DFT results

Measurements on LiNbO3 (R3c) find an optical gap of 3.83 eV (optical absorption). RPBE predicts that ferroelectric LiNbO<sub>3</sub> in R3c has a calculated E<sub>g</sub> of 3.47 eV. PBEsol+D3 gives a (11-20) slab of GeSi<sub>3</sub>C<sub>3</sub>Sn in P3m1 (thickness t = 6.8 Å) a D(E) averaged from about 0.2 eV below to about 0.2 eV above E<sub>F</sub> of 0.185 states/eV per atom.